DFT results

Q: What does HISS give for DyNi2P2 [I4/mmm]?
A: The net moment is 1.0 μB per atom.

Task: estimate the PBEsol result for the trigonal ZrLi2F6 (10-11) surface [P-31m] (12.6 Å slab).
Answer: electron affinity 3.3 eV

Q: What does PET-OMat-S (machine-learned potential) give for tetragonal In4Zr5Hf [P4/mmm]?
A: The shear modulus (Hill average) is 42.79 GPa, the Young's modulus (Hill average) is 110.9 GPa, the elastic constant C11 is 142.6 GPa, the elastic constant C12 is 52.42 GPa, the elastic constant C13 is 75.65 GPa and the elastic constant C33 is 122.0 GPa.

Task: estimate the HSE06 result for Sc2Rh5GaB2 [P4/mbm].
Answer: density of states within about 0.4 eV of the Fermi level 0.209 states/eV per atom

Q: What does PBEsol give for Li3SbNi2O6 [C2/m]?
A: The volume is 9 Å³ per atom.
When it is measured, the volume is 9.40 Å³/atom (298 K, diffraction).

Task: estimate the HSE12s result for the monoclinic Sc5S2 (001) surface [C2/c] (15.5 Å slab).
Answer: calculated band gap 0.0 eV

Q: What does MACE-MPA-0 (machine-learned potential) give for neutral yttrium on the iridium site in tetragonal RhIrY2 [P4/mmm] (pure-element reservoirs, 32-atom supercell)?
A: The defect formation energy is 2.6 eV.

Q: What does r2SCAN give for neutral interstitial silicon in monoclinic Ge3Si4C3 [Cm] (supercell of 30 atoms)?
A: The density of states within about 0.4 eV of the Fermi level is 0.083 states/eV per atom.